Computed values

r2SCAN run on Sc2Pd2Pb (P4/mbm) finished: volume = 19.6 Å³ per atom
SevenNet-l3i5+D3(BJ) (machine-learned potential) run on SrZrSbAsO8 (Cm, no. 8) finished: formation energy per atom = -2.11 eV/atom
r2SCAN+rVV10 run on K7TaAs4 (Pmn2_1, no. 31), V(K)^{0} defect (16-fold site), 24-atom cell finished: net spin magnetization integrated over the cell = 0.993 μB, maximum local spin moment = 0.177 μB
HSE06 run on MgIrP (P-62m, no. 189) (remark: doubtful: it includes the strain energy of another functional's geometry) finished: formation energy per atom = -0.75 eV/atom
HSE06 run on Ta2RuFe3 (P63/mmc), (10-10) surface, 12.4 Å film finished: theoretical band gap = 0.00 eV
r2SCAN run on Ti4CrN4 (I4/m) finished: formation energy per atom = -1.62 eV/atom
rev-vdW-DF2 run on As5Te7I (P1), Se substituting for As (site 1 of 5), 1 in 10 finished: energy of substitution = 0.54 eV
PBEsol+DMFT run on V4GeSe8 (F-43m), Sb substituting for Ge, 1 in 4 finished: long-time d-shell moment in the paramagnet (maximum over sites) = 1.737 μB, max. instantaneous d moment = 2.370 μB
r2SCAN run on HfTi2N4 (Cmcm, no. 63), V(Ti)^{0} defect, 42-atom cell, from the pure elements finished: formation energy E_f = 9.91 eV
HSE06 run on Ba2IrO6 (110) (Fm-3m, no. 225), 8.6 Å film finished: mean density of states in a window of roughly ±0.2 eV centred on E_F = 0.504 states/eV per atom
r2SCAN+rVV10 run on Re2WNi12 (I4/m, no. 87) finished: formation energy per atom = -0.04 eV/atom
PBEsol run on IrRhCuSi (F-43m, no. 216), V(Cu)^{0} defect, 32-atom cell (remark: doubtful: the average over energy may be far from the value at the Fermi level itself, and can even change the other way) finished: mean density of states in a window of roughly ±0.4 eV centred on E_F = 0.492 states/eV per atom
optPBE-vdW run on In4Ga3Sb7 (Imm2, no. 44), V(Ga)^{0} defect (site 2 of 3), 28-atom cell, from the pure elements (remark: doubtful: it includes the strain energy of another functional's geometry) finished: formation energy E_f = 1.67 eV
PBEsol run on Ca2MgAsSb (Cmc2_1, no. 36) finished: transverse elastic wave velocity in the polycrystal = 2.653 km/s, Debye temperature from elastic wave velocities = 291.7 K
HSE06 run on Mg2PdAl (P63/mmc) (remark: doubtful: it includes the strain energy of another functional's geometry) finished: formation energy per atom = -0.58 eV/atom
PBEsol run on YScIn2N4 (I-4m2, no. 119) (remark: doubtful) finished: hole effective mass (harmonic mean over directions) = 0.798 mₑ
r2SCAN+D3(BJ) run on Ca3Cu2O4Br2 (I4/mmm, no. 139) finished: lattice constant a = 3.832 Å, unit cell dimension c = 23.39 Å, volumetric mass density = 4.556 g/cm³, ⟨d_NN⟩ = 2.259 Å, mean interlayer distance = 11.70 Å [measured: a = 3.865, c = 23.62 Å (powder X-ray diffraction)]
r2SCAN+D3(BJ)-ATM run on Fr2RbLuF6 (Fm-3m) finished: volume = 22.1 Å³ per atom
WC run on ordered InP0.5Sb0.5 (010) (P2_1/m, no. 11), 8.3 Å film (remark: doubtful) finished: mean density of states in a window of roughly ±0.2 eV centred on E_F = 0.423 states/eV per atom
r2SCAN run on CaNiPN (P4/nmm) finished: lattice constant a = 3.639 Å, unit cell dimension c = 8.119 Å, volumetric mass density = 4.440 g/cm³, ⟨d_NN⟩ = 1.967 Å, shortest nearest-neighbor distance = 1.639 Å
PET-MAD-S 1.6 (machine-learned potential) run on BaAuSn3 (I4mm, no. 107) finished: formation energy per atom = -0.55 eV/atom
HSE06 run on Zr2BiO2 (I4/mmm), (101) surface, 3.5 Å film (remark: doubtful: it includes the strain energy of another functional's geometry) finished: surface energy γ = 1.17 J m-2
HSE03 run on MgCd2SSe2 (100) (Cmc2_1, no. 36), 12.6 Å film finished: theoretical band gap = 2.68 eV
r2SCAN run on AgIn3As2Te2 (P-4m2, no. 115), Sn(In) defect (next to 2 As and 2 Te), 1 in 12 (remark: doubtful) finished: net spin magnetization integrated over the cell = 0.250 μB, maximum local spin moment = 0.034 μB
PBEsol run on ZrAg4 (110) (I4/m, no. 87), 4.6 Å film finished: work function = 4.45 eV
r2SCAN+rVV10 run on Tl2BiAsTe4 (P2/m, no. 10), O(i)^{0} defect, 32-atom cell, from the pure elements (remark: doubtful: the cell's symmetry or starting geometry may have kept it from a lower structure) finished: formation energy E_f = 0.04 eV
r2SCAN run on NbCrTe5 (P21/m), (100) surface, 8.8 Å film finished: total magnetic moment per atom = 0.30 μ_B/atom
LDA run on Mg4PdZn2 (R-3m, no. 166), Pb(Mg) defect (7-fold site), 1 in 16 finished: mean density of states in a window of roughly ±0.4 eV centred on E_F = 0.335 states/eV per atom
SevenNet-0 (machine-learned potential) run on RhIr2Te6 (C2/m), Bi substituting for Ir, 1 in 12 finished: energy of substitution = 0.94 eV
r2SCAN run on ordered Ga0.4Al0.6P0.2Sb0.4As0.4 (C2, no. 5) finished: hole effective mass (harmonic mean over directions) = 0.210 mₑ, energy of mixing ΔE_mix (reference states: Ga2Al3PAs4 and Ga2Al3PSb4, both in space group Imm2) = 13.30 meV atom⁻¹
PBEsol run on Sc3FeC4 (100) (Immm, no. 71), 5.0 Å film finished: theoretical band gap = 0.00 eV [measured: bulk Sc3FeC4 (Immm): band gap 0 eV (a metal, no gap)]
TM run on Mg2ScNbO6 (R3, no. 146), Hf(Nb) defect, 1 in 4 finished: theoretical largest eigenvalue gap in the neighborhood of the Fermi level = 3.844 eV, theoretical energy gap between occupied and unoccupied states = 0.000 eV